Simulation summary

otavite (CdCO₃) was studied in DFT-PBEsol, where its volume equals 11.5 Å³/atom. Experimentally, CdCO3 (R-3c) has a volume of 11.39 Å³/atom (diffraction).
Br substituting for Se (site 1 of 4) in WMoSe4 in P-3m1 (1 in 24) was studied in DFT (LDA) (remark: doubtful), where its net spin moment of the cell equals 0.000 μB and its largest spin moment on one atom equals 0.000 μB.
LuVS₄ in I4₁/amd, #141 was studied in HSEsol, where its calculated band gap equals 1.31 eV.
Within DFT (LDA), a two-dimensional structure of 3R-NbSe₂ (1 layer) is found to have a density of states within about 0.2 eV of the Fermi level of 0.909 states/eV per atom.